{"compound": "ordered PbS₀.₅Te₀.₅", "space_group": "R3̄m, #166", "method": "PBEsol", "formation energy per atom [eV per atom]": -0.45}
{"compound": "Ti₃CN₂", "space_group": "P2₁/m, #11", "system": "under biaxial strain of -2% in the (001) plane", "method": "PBE", "first-shell Ti bond distance (max.) [Å]": 2.137, "out-of-plane strain normal to (001) [%]": 1.177}
{"compound": "epsilon-FeSi", "space_group": "P2₁3, #198", "system": "+2.4% [001] uniaxial strain, lateral dimensions fixed", "method": "HSE06", "remark": "doubtful: the step to a band edge, which was taken from another method's bands, may not hold here", "calculated direct band gap [eV]": 1.429, "measured": "unstrained FeSi (cubic FeSi (B20), P213): smallest direct gap 0.07 eV (single crystal, 7 K, spectroscopic ellipsometry)"}
{"compound": "ordered Ge₂.₅Si₀.₅N₄", "space_group": "F4̄3m, #216", "method": "PBE0@PBE", "calculated band gap E_g [eV]": 3.89}
{"compound": "CuAlCr₄S₈ (copper aluminum chromium sulfide)", "space_group": "F4̄3m, #216", "system": "under biaxial strain of -2% in the (111) plane", "method": "PBEsol", "DOS within ~0.4 eV of E_F [states/eV per atom]": 0.164, "spin polarization P close to the Fermi level [%]": 25.36, "highest spin moment of any atom [Bohr magnetons]": 2.828, "strain energy per atom [meV per atom]": 7.998, "direction-averaged in-plane stress σ_ip (positive for tension) [GPa]": -3.685, "measured": "unstrained CuAlCr4S8 (F-43m): ordered moment 2.2 μB (for Cr, 2 K, powder neutron diffraction)"}
{"compound": "Ru₅Ni intermetallic", "space_group": "P3̄m1, #164", "method": "SevenNet-l3i5 (machine-learned potential)", "B_0 [GPa]": 264}
{"compound": "wurtzite MgS", "space_group": "P6₃mc, #186", "system": "under biaxial strain of +0.8% in the (0001) plane", "method": "PBEsol", "minimum optical phonon frequency ω_min at the Γ point (imaginary modes negative) [cm⁻¹]": 88.16, "average high-frequency dielectric constant": 4.117, "orientationally averaged refractive index in the long-wavelength limit": 2.029, "signed birefringence (n_ε − n_ω)": 0.029, "measured": "unstrained MgS (Fm-3m): refractive index 2.268 (at 589 nm, 298 K); unstrained MgS (rock-salt, Fm-3m): electronic permittivity 5.11"}
{"compound": "β′-MoO₃", "space_group": "P2₁/c, #14", "system": "under biaxial strain of +0.5% in the (001) plane", "method": "LDA", "calculated band gap E_g [eV]": 1.18, "measured": "unstrained MoO3 (orthorhombic alpha-MoO3, Pnma): band gap 3.2 eV"}
{"compound": "ordered In₀.₂Ga₀.₈N", "space_group": "I4̄m2, #119", "method": "PET-OMAD-S+D3(BJ) (machine-learned potential)", "cell volume per atom [Å³ per atom]": 11.9}
{"compound": "WRe intermetallic", "space_group": "R3̄m, #166", "system": "16 GPa", "method": "PET-MAD-S 1.6 (machine-learned potential)", "cell volume per atom [Å³ per atom]": 14.6}
{"compound": "HfTiW4", "space_group": "F-43m", "system": "+3% shear strain between [001] and [110]", "method": "optB88-vdW", "DOS within ~0.2 eV of E_F [states/eV per atom]": 0.451}
{"compound": "ordered Ge₁.₅Si₁.₅N₄", "space_group": "R3, #146", "system": "+4.5% shear, axes [0001] and [112̄0]", "method": "GLLB-SC", "calculated direct band gap [eV]": 4.758}